At the r2SCAN+rVV10 level, the (110) surface of BeTe [F-43m] shows an ionization potential (semilocal DFT) of 5.44 eV and an electron affinity (semilocal DFT) of 3.15 eV.
At the PBE electron-phonon scattering with PBE bands corrected to HSE06, in an energy-diffusion equation level, a 20 µm thick 3C-AlN layer doped at 2 × 10¹⁵ cm⁻³ shows an electron drift velocity at breakdown of 0.921 10⁷ cm/s.
According to VASP (HSE06 on PBE+U geometries), the Ba center in GaN has a defect level position above E<sub>v</sub> of 1.312 eV, a capture barrier for holes of 0.401 eV, a log₁₀ C<sub>p</sub> of -10.2 cm³/s and a radiative electron trapping coefficient of 0.0751 10⁻¹³ cm³/s.
According to r2SCAN+rVV10, antiperovskite Lu<sub>3</sub>InN has an average volume per atom of 19.9 Å³/atom. Experimentally, it has a volume of 20.39 Å³/atom (diffraction).
According to HSE06, MgBe<sub>2</sub>MoO<sub>6</sub> [R-3] has a calculated E<sub>gap</sub> of 3.70 eV.
According to r2SCAN+rVV10, the (11-1) surface of SrAuN [C2/m] has a work function Φ of 3.35 eV.
At the Quantum ESPRESSO (PBE, unrelaxed) level, TiRu (B2) at Ru richness 1 shows a {100} facet fraction of 11.6 %, a share of the leading facets of 82.2 % and a mean electron work function of 4.53 eV.
According to r2SCAN, ZrSn<sub>2</sub>O<sub>6</sub> [Pnnm] has a magnetization M of 0.00 μB/atom.
According to r2SCAN, LaCoNi [Imma] has a magnetization M of 0.00 μB/atom.
According to r2SCAN, with faces that PET-OMat relaxed and DFT didn't, hexagonal YAlO<sub>3</sub> [P6<sub>3</sub>/mmc] has a nanoparticle formation energy at a size of 5 nm, from slabs relaxed only with a machine-learned interatomic potential of -3.428 eV/atom.
At the r2SCAN+rVV10 level, rock-salt PbTe [Fm-3m] shows a volumetric mass density of 8.13 g cm⁻³, an energy above the convex hull of competing phases of -282 meV atom⁻¹ and an atomisation energy per atom of 3.29 eV/atom. In experiments on it, the density is 8.16 g/cm³ (altaite, 293 K) and the cohesive energy is 465 kJ/mol (heats of formation).
At the PBE level, BaCo<sub>2</sub>Ge<sub>2</sub> [I4/mmm] shows a magnetization M of 0.00 μB/atom.